Computed values

compound & symmetry & functional & volume per atom [Å^3/atom] & lab value \\
\hline
AlGaPAs & R3m & PET-OMat-S (machine-learned potential) & 22.2 & - \\
In$_{6}$S$_{7}$ & P2$_{1}$/m, monoclinic & PET-OMat-S (machine-learned potential) & 24.1 & volume 22.86 Å³/atom (diffraction) \\
Al$_{3}$In$_{2}$As$_{3}$Sb$_{2}$ & Cm, monoclinic & PBEsol+D3(BJ) & 27.0 & - \\
chalcopyrite InGaP$_{2}$ & I-42d, tetragonal & PBEsol & 22.6 & - \\
VWGe$_{2}$Si$_{2}$ & P4/mmm, tetragonal & r²SCAN & 13.9 & - \\
In2AlGaO6 & R3 & MACE-MPA-0 (machine-learned potential) & 11.2 & - \\
In2PAs & P3m1 & PBEsol & 26.6 & - \\
face-centered cubic Cd & - & revPBE+D3(BJ) & 21.2 & Cd (P63/mmc): volume 21.59 Å³/atom (diffraction) \\
SnSi5 & Imm2 & PET-OMat-S (machine-learned potential) & 22.5 & - \\
MnAsO$_{3}$ & R3m, rhombohedral & PET-OMat-S (machine-learned potential) & 13.6 & - \\
W$_{2}$MoCrN$_{4}$ & Cm, monoclinic & SevenNet-l3i5 (machine-learned potential) & 9.8 & - \\
Hf2Se3S3 & Pm & PBE+D3(BJ) & 21.4 & - \\
Sn$_{3}$SSe$_{2}$ & P-3m1, trigonal & PBEsol & 25.4 & - \\
La2S2Te & Fmmm & SevenNet-0 (machine-learned potential) & 30.6 & - \\
SiGe & Cm, monoclinic & PBE & 22.4 & - \\
LaAlO$_{3}$ & I4/mcm, tetragonal & PET-OMAD-S (machine-learned potential) & 11.0 & LaAlO3 (Pm-3m): volume 11.08 Å³/atom (diffraction) \\